Calculated properties

DFT-PBEsol predicts that NpCl3 in P63/m (remark: doubtful: the gap is so narrow that the bands may be crossed or inverted) has a calculated Eg of 0.08 eV. vdW-DF-C09 predicts that Bi2CaLi2Na2 in R-3m, rhombohedral has a bulk modulus B of 26 GPa. DFT-PBEsol predicts that O7PbTi3 in P21/m, monoclinic (under uniaxial strain of -1% in the [100] direction) has an atomic volume of 12.0 Å3/atom. DFT-r2SCAN gives stannite Cu2CdSiTe4 in I-42m (+1.2% biaxial strain in the (110) plane) an atomic volume of 28.4 Å3/atom. LC-ωPBE predicts that Ag2Cl6Te in R-3, rhombohedral ((11-20) biaxial strain, ε = -0.5%) has a calculated Eg of 8.05 eV. HSEsol gives C18H12N2S2 in P-1, triclinic (at 2 GPa) a calculated Eg of 0.67 eV. DFT-r2SCAN gives AlNdZn in P-62m, hexagonal a D(E) averaged from about 0.2 eV below to about 0.2 eV above EF of 0.673 states/eV per atom, a spin polarisation near the Fermi level of 28.82 % and a largest atomic spin magnetic moment of 2.960 μB. DFT-PBEsol gives NiSe4W in P2/c, monoclinic (under uniaxial strain of +1.5% in the [100] direction, other dimensions fixed) a D(E) averaged from about 0.4 eV below to about 0.4 eV above EF of 0.633 states/eV per atom, an elastic strain energy of 2.024 meV atom⁻¹ and a σ (uniaxial, tension positive) of 2.271 GPa. SOGGA gives MoSe8Ta2W in P-6m2, hexagonal (under uniaxial strain of -0.8% in the [11-20] direction) a calculated Eg of 0.00 eV. DFT-PBEsol gives CdHgSe2 in Fd-3m, cubic an atomic volume of 22.6 Å3/atom. r²SCAN+D3(BJ) gives SnSSe in Pm a calculated smallest direct gap of 1.046 eV. r²SCAN+rVV10 predicts that ZrSnTe10 in Amm2 (at 4 GPa) has an a-axis lattice constant of 12.40 Å, a b-axis lattice constant of 3.995 Å, a unit-cell parameter c of 14.67 Å, a ρ_calc of 6.787 g/cm3, a mean nearest-neighbour distance of 2.946 Å and a shortest Te–neighbor distance in the first coordination shell of 2.880 Å. DFT-HSE06 predicts that LiBSe2 in I-42d (-1% uniaxial strain along [001]) has a calculated Eg of 2.79 eV. DFT-r2SCAN predicts that RuGaO4 in P21/c has a net magnetization of 0.45 μB per atom. DFT-PBEsol gives CGaMnNb in P-6m2, hexagonal a D(E) averaged from about 0.2 eV below to about 0.2 eV above EF of 0.661 states/eV per atom, a spin polarisation near the Fermi level of -3.14 % and a largest atomic spin magnetic moment of 0.887 μB. TASK predicts that Na2ScTiO4 in P2/m (+2.4% biaxial strain in the (001) plane, other dimensions held) has a largest atomic spin magnetic moment of 0.912 μB. DFT-r2SCAN predicts that Hg5SSeTe3 in R3m, rhombohedral has a heat of formation of -0.18 eV per atom. mBEEF gives CsNbO3 in R3m, rhombohedral an electron effective mass of 1.46 m₀. rev-vdW-DF2 gives HfZr2PtSe8 in Pm a calculated Eg of 0.38 eV. r²SCAN+D3(BJ) gives Mo3S6Te2Zr in P3m1, trigonal a calculated Eg of 0.00 eV. optB88-vdW gives PtRh6 in C2/m, monoclinic (under uniaxial strain of +1.6% in the [010] direction) a calculated Eg of 0.00 eV. DFT-PBEsol predicts that Mo5Nb2 in C2/m, monoclinic has a D(E) averaged from about 0.2 eV below to about 0.2 eV above EF of 0.541 states/eV per atom, a GH of 108.3 GPa, a polycrystalline Young's modulus (Hill) of 284.1 GPa, a ν (Hill average) of 0.312, a longitudinal wave velocity of the polycrystalline aggregate of 6.315 km s⁻¹ and an aggregate shear-wave velocity VS of 3.301 km s⁻¹. MACE-MPA-0 (machine-learned potential) predicts that Fe2Ni9Pt in Cmmm, orthorhombic has an atomic volume of 11.5 Å3/atom. PET-OMat-S (machine-learned potential) gives Ir4RuSi5 in Cmmm, orthorhombic an atomic volume of 13.3 Å3/atom. M06-HF gives Ag2ZrWO6 in R3 a calculated Eg of 10.70 eV. WC predicts that BaLaN5Ti2 in P4/mmm, tetragonal (at the lattice parameters of BaLaTi2O5) has a calculated Eg of 0.00 eV. DFT (LDA) predicts that MnPtNiGa in F-43m (at 4 GPa) has a net magnetization of 0.98 μB per atom. DFT-HSE06 gives MgPb4S3Se2 in R3m, rhombohedral a calculated smallest direct gap of 1.629 eV and a hole effective mass mh* harmonically averaged over directions of 0.884 m₀. DFT-PBEsol predicts that Al6As6GaIn3Sb4 in C2, monoclinic (under uniaxial strain of +1% in the [100] direction) has an atomic volume of 27.0 Å3/atom. OFR2 gives Ag4CdSc5 in P4/mmm, tetragonal (remark: doubtful: the average over energy may be far from the value at the Fermi level itself, and can even change the other way) a D(E) averaged from about 0.2 eV below to about 0.2 eV above EF of 0.792 states/eV per atom. HSEsol+SOC predicts that Zn3MgO in Pm-3m has a min. optical phonon freq. at Γ (imag. as negative) of -179.1 1/cm. DFT-r2SCAN gives cubic NSc (+1% biaxial strain in (001), no Poisson relaxation) (remark: without LO-TO splitting) an ω_max(Γ) of 309 1/cm. Measurements on NSc (Fm-3m) find a highest zone-centre phonon of 340.7 cm⁻¹ (film, spectroscopic ellipsometry).